DFT results

WC predicts that a two-dimensional structure of TiHfS2Se2 (P2/m, no. 10) (1-layer) has an IP of 5.56 eV.

HSEsol gives the (11-20) surface of Cd3Se2Te (P3m1) (6.6 Å film) a theoretical lowest direct bandgap of 2.252 eV.

LDA+SOC predicts that a N(B) center in LaB12 (Fm-3m, no. 225) (8.33% N doping) has an average DOS within approximately ±0.4 eV of the Fermi level of 0.110 states/eV per atom.

PBEsol gives a Sb(Ga)^0 center (next to 2 P and 2 Sb) in Ga2InPSb2 (Imm2, no. 44) (30-site supercell) a mean outward NN displacement Δr around the defect of 0.207 Å and a largest atomic shift in the host crystal of 0.442 Å.

In the lab, Te (P3221) shows a band gap of 0.33 eV. HSE06 gives trigonal Te (P3221) a theoretical E_gap of 0.61 eV.

PBEsol predicts that N substituting for O (site 2 of 6) in Hf3ZrO8 (Pmm2) (12.5% N) has a unit-cell edge length a of 3.566 Å, a b lattice parameter of 7.312 Å, a c-axis lattice parameter of 5.112 Å, an average distance from the impurity site to the 2 nearest atoms of 2.102 Å and a per-atom volume change ΔV/V0 of 1.103 %.

PBEsol predicts that the (11-20) surface of LaYO3 (P3m1) (5.7 Å film) has an EA of 1.32 eV.

r2SCAN predicts that ZnMg3SeS3 (Cm, no. 8) has an alloy formation enthalpy from the Cm parent compounds Mg3ZnSe4 and Mg3ZnS4 of -6.893 meV/atom.

PBEsol predicts that a V(P)^0 center in Cd2PI (P3m1, no. 156) (36-atom supercell, elemental reference states) has an E_form of 0.73 eV.

Experimentally, NaF (Fm-3m) has a band gap of 11.5 eV (approximate value). GLLB-SC predicts that villiaumite (NaF) has a theoretical E_gap of 12.52 eV.

Experimentally, AlAs (zincblende, F-43m) has an electron affinity of 3.5 eV (298 K). PBEsol predicts that the (110) surface of zinc-blende AlAs (F-43m) (10.0 Å film) has an EA of 4.66 eV.

r2SCAN predicts that RbBSe3 (P21/c) has a theoretical E_gap of 1.88 eV.